PBEsol predicts that the (010) surface of K2PbSn2Se4 in C2/m (6.2 Å film) has an ionization potential of 4.37 eV. AM05 gives a neutral W vacancy (site 2 of 2) in ZrW2O8 in Pmn21 (44-atom cell) a calculated widest gap near the Fermi level of 2.969 eV and a calculated gap between filled and empty levels of 2.969 eV. In experiments on undoped ZrW2O8 (P213), the band gap is 4.0 eV. r2SCAN gives the (10-10) surface of Sc3RhCu2 in P-3m1 (7.8 Å film) a density of states within about 0.2 eV of the Fermi level of 0.799 states/eV per atom. r2SCAN gives a neutral chlorine vacancy (4-fold site) in Sr₄OCl₆ in P6₃mc, No. 186 (cell size N_atoms = 44) a net spin moment of the cell of 1 μB and a largest spin moment on one atom of 0.025 μB. LAK gives the (010) surface of Mg3WO6 in P21/c (10.6 Å film) (remark: doubtful: it includes the strain energy of another functional's geometry) a surface energy of 1.27 J/m². PBEsol gives the (100) surface plane of Fe-Pt-Ni compound Fe₃PtNi₃ in I4mm, No. 107 (film thickness 6.4 Å) a density of states within about 0.2 eV of the Fermi level of 1.066 states/eV per atom, a spin polarisation near the Fermi level of -60.99 % and a largest spin moment on one atom of 2.984 μB. rSCAN predicts that a sheet of α-MgCl2 in R-3m (1 layer) has a calculated smallest direct gap of 7.001 eV. Experimentally, bulk MgCl2 (R-3m) has a band gap of 9.2 eV. PBEsol predicts that a zinc-for-palladium substitution (12-fold site) in palladium indium antimonide Pd₅InSb in P4/mmm, No. 123 (on 1 of 20 sublattice sites) has a substitution energy of 0.45 eV. HSE06 gives KHI₂(100) surface in I4/mcm, No. 140 (film thickness 11.8 Å) a calculated band gap of 4.80 eV. BEEF-vdW predicts that CaAuBi2 in P4/nmm has a density of states within about 0.4 eV of the Fermi level of 0.541 states/eV per atom. PBEsol predicts that the (110) surface plane of yttrium bismuth sulfide Y₅Bi₄S in I4/m, No. 87 (film thickness 20.4 Å) has a work function of 3.94 eV. PET-OMat-S (machine-learned potential) predicts that the Ru-Al-Ga compound Ru₁₂Al₂Ga in I4/m, No. 87 has a volume of 13.9 Å³ per atom. rVV10 predicts that the tantalum niobium tungsten selenide TaNb₂WSe₈ in Pmm2, No. 25 has a density of states within about 0.4 eV of the Fermi level of 0.620 states/eV per atom. BEEF-vdW predicts that a neutral Br-on-Sb antisite in La5Sb3Br in P63/mcm (36-atom cell) has a density of states within about 0.4 eV of the Fermi level of 0.898 states/eV per atom. PBEsol predicts that a manganese-for-iron substitution in iron copper sulfide FeCu₄S₄ in I4̄2m, No. 121 (on 1 of 4 sublattice sites) has a substitution energy of -0.39 eV. HSE06 predicts that a (101̄0)-cut slab of Lu-Ag-Sn compound LuAgSn (~8 Å thick) has a calculated band gap of 0.00 eV. r2SCAN predicts that a zinc-for-indium substitution in Mg-In-Ga compound Mg₂InGa in P4/mmm, No. 123 (dopant: Zn, 25%) has a density of states within about 0.4 eV of the Fermi level of 0.315 states/eV per atom. rev-vdW-DF2 predicts that a 2D sheet of SbSe₂ in C2/m, No. 12 (2-layer slab) has a mean electron effective mass of 0.30 electron masses. PBEsol gives the Co-Ni-Cu compound Co₃NiCu₃ in R3m, No. 160 a volume of 10.8 Å³ per atom. HSE06 predicts that a neutral antimony-on-gallium antisite defect (site 2 of 4) in AlGa₄AsSb₄ in Cm, No. 8 (cell size N_atoms = 30) has a calculated widest gap near the Fermi level of 0.404 eV. r2SCAN gives a silicon-for-oxygen substitution (next to 1 Ti) in barium titanium oxide BaTiO₃ in Pm, No. 6 (on 1 of 18 sublattice sites) a substitution energy of 9.95 eV. HSE06 predicts that a neutral selenium vacancy (site 6 of 8) in mercury zinc selenide HgZnSe₂ in P3m1, No. 156 (cell size N_atoms = 48) has a calculated widest gap near the Fermi level of 0.335 eV and a calculated gap between filled and empty levels of 0.335 eV. HSE06 gives the (112̄0) surface plane of cesium cadmium thallium chloride CsCdTlCl₆ in P312, No. 149 (film thickness 6.8 Å) an electron affinity of 4.72 eV. r2SCAN gives a silicon-for-carbon substitution (site 1 of 3) in titanium molybdenum carbide Ti₄MoC₅ in R3̄m, No. 166 (on 1 of 20 sublattice sites) a lattice constant a of 3.082 Å, a lattice constant c of 38.01 Å, a mean distance from the doped site to its 6 nearest neighbours of 2.325 Å and a change in volume per atom of 2.666 %.